First-principles data

Crystal  Space group  Case  Functional  V/N [Å³ per atom]  experiment
TiZrCu  I4mm  -  r²SCAN+rVV10  17.0  -
SnGe12Si3  P3m1  +3% biaxial strain in the (0001) plane  PET-MAD-S 1.6 (machine-learned potential)  24.2  -
ZnAl2Se4  P-42m  -  PBEsol+U  23.4  ZnAl2Se4 (I-4): volume 23.58 Å³/atom (diffraction)
CaZnAl  F-43m  -  r²SCAN  23.8  -
Sc2PdAg  Immm  -  r²SCAN  18.8  -
Hf3CN2  Immm  -  PET-OMAD-S (machine-learned potential)  11.7  -
Ga3InAs2Sb2  Pmm2  -  LDA  26.4  -
Cu2SiS3  Cmc21  +1.5% biaxial strain in the (010) plane  PET-OMat-S (machine-learned potential)  18.1  -
TaWGeSi3  P4mm  -  r²SCAN+SOC  14.3  -
Ta2WB2  P4/mbm  -  revTPSS  12.1  -
HfNbTa2Ge2  Cmcm  -  optB88-vdW  18.1  -
Heusler Fe2GaV  -  -  LDA  11.0  -
ZrTi2SSe5  Cm  -  BEEF-vdW  24.8  -
BaZnGe  P63/mmc  -  r²SCAN  27.6  volume 27.68 Å³/atom (diffraction)
B1 TiC  -  -  HSE06  10.0  volume 10.13 Å³/atom (diffraction)
NbTe2  P63/mmc  -  rVV10  27.7  NbTe2 (C2/m): volume 26.20 Å³/atom (diffraction)
ScIrRhGa  F-43m  -  WC  14.8  -
VOsSb  F-43m  -  PBEsol  18.2  -
In2Al2N3P  Pmm2  -  PET-OMAD-S (machine-learned potential)  14.8  -
ScHBrI  R3m  -  rev-vdW-DF2  21.4  -
Mg3Pt2Au  P4/mmm  -  r²SCAN-L  16.3  -
ordered In0.75Al0.25Sb  I-42m  -  LDA  32.3  -
Cs2GeCl5I  I4mm  +0.75% biaxial strain in the (110) plane  r²SCAN  33.6  -
ordered Hg0.2Zn0.8S  I-4  -  r²SCAN+SOC  20.6  -
SrAuSb  Amm2  -  PET-OMAD-S (machine-learned potential)  27.6  SrAuSb (P63/mmc): volume 27.40 Å³/atom (diffraction)
Sn2GeSTe2  P3m1  at 2 GPa  LDA  25.7  -
Mg2NiO3  Immm  -0.5% uniaxial strain along [100]  MACE-MPA-0 (machine-learned potential)  9.6  -
ordered Mg0.5Hg0.5S  R3m  -  WC  24.1  -
GaTe  R-3m  +1.5% uniaxial strain along [11-20]  LDA  29.5  unstrained GaTe (C2/m): volume 29.94 Å³/atom (diffraction)
Zr2SSe2Te  Cm  -0.5% uniaxial strain along [010]  rVV10  27.0  -
K3ClI2  P-3m1  -  TM  38.1  -
MgTiRhGa  F-43m  -  LAK  15.4  -